DFT results

Q: What does HSE06 hybrid DFT give for BeZn4Se3Te2 [Imm2] (-1.5% uniaxial strain along [010])?
A: The calculated band gap is 2.3 eV.

Task: estimate the HSE06 hybrid DFT result for BaWO3 [Pm-3m].
Answer: calculated band gap 0.0 eV

Q: What does HSE06 hybrid DFT give for Mg3Pd2In [P4/mmm]?
A: The calculated band gap is 0.0 eV.

Task: estimate the DD-RSH-CAM result for CH4 [I-43m].
Answer: calculated band gap 13.0 eV

Q: What does HSEsol give for WPtS2Se2 [C2/m]?
A: The calculated band gap is 0.0 eV.

Q: What does HSE06 hybrid DFT give for TiNbCN [P-3m1] (at the lattice parameters of TiMoCN)?
A: The calculated band gap is 0.0 eV.

Q: What does r2SCAN meta-GGA give for InAl2P2Bi [I-4m2]?
A: The calculated band gap is 0.8 eV.

Q: What does r2SCAN+rVV10 give for ZnAsTe [Pmn21] (at the lattice parameters of CoAsTe)?
A: The calculated band gap is 0.0 eV.

Task: estimate the HISS+SOC result for HfAuSn [F-43m].
Answer: calculated band gap 0.0 eV

Q: What does HSE06 hybrid DFT give for CaZnSi [P63/mmc]?
A: The calculated band gap is 0.0 eV.

Task: estimate the GLLB-SC result for rhombohedral KNbO3 [R3m] ((11-20)-plane biaxial strain: +2.4%).
Answer: calculated band gap 4.6 eV

Q: What does HSE06 hybrid DFT give for In2Ga5P7 [I-4m2]?
A: The calculated band gap is 2.1 eV.

Task: estimate the r2SCAN meta-GGA result for AlBN2 [P-4m2] (at 7.5 gigapascals).
Answer: calculated band gap 3.2 eV

Q: What does DD-RSH-CAM give for Be2Zn2Se3S [Cm]?
A: The calculated band gap is 4.0 eV.

Q: What does r2SCAN meta-GGA give for Zr3Cu [P4/mmm]?
A: The calculated band gap is 0.0 eV.

Task: estimate the TASK result for Sr2H4SeS3 [Cm].
Answer: calculated band gap 4.9 eV

Q: What does HSE06+D3(BJ) give for 1T-HfSe2 (at 3 gigapascals)?
A: The calculated band gap is 0.4 eV.
As measured, HfSe2 (P-3m1) at ambient pressure has a band gap of 1.0 eV (295 K, scanning tunnelling spectroscopy).

Q: What does HSE06 hybrid DFT give for W4MoN5 [P-6m2]?
A: The calculated band gap is 0.0 eV.

Task: estimate the DFT-LDA result for TaNb5S6 [P-31m] ((0001)-plane biaxial strain: +1%).
Answer: calculated band gap 0.0 eV

Q: What does vdW-DF2 give for Pd8Te [I4/mmm] (+2% [001] uniaxial strain)?
A: The calculated band gap is 0.0 eV.

Q: What does DFT-LDA give for InAl3Ga2N6 [Cm]?
A: The calculated band gap is 2.4 eV.

Task: estimate the DFT-LDA result for H4PbNCl3 [R3] (at 8 gigapascals).
Answer: calculated band gap 1.8 eV

Q: What does revM06 give for Sn2PbSi5 [Cm]?
A: The calculated band gap is 1.4 eV.

Task: estimate the HISS result for Cd3Hg2SSe4 [R3m].
Answer: calculated band gap 0.9 eV

Q: What does HSE06 hybrid DFT give for SrPb5Te6 [C2/m] (at 4.5 GPa)?
A: The calculated band gap is 1.4 eV.

Q: What does r2SCAN+SOC give for SnGe5Si2 [R3m]?
A: The calculated band gap is 0.2 eV.

Task: estimate the DFT (PBEsol) result for Ag5Pt [Cmmm].
Answer: calculated band gap 0.0 eV

Task: estimate the DD-RSH-CAM result for HgMoO4 [C2/c] ((100)-plane biaxial strain: -2.4%).
Answer: calculated band gap 4.4 eV

Task: estimate the HSE06 hybrid DFT result for β-SrBr2 [Fm-3m].
Answer: calculated band gap 5.3 eV

Q: What does HISS give for Cs3F2Br [P-3m1]?
A: The calculated band gap is 5.9 eV.

Task: estimate the DFT-LDA result for InGa2Si [Pmmm] (at the lattice parameters of InGa2Al).
Answer: calculated band gap 0.0 eV

Task: estimate the HSE06 hybrid DFT result for TiSiC2 [R3m] (-0.5% [0001] uniaxial strain).
Answer: calculated band gap 2.1 eV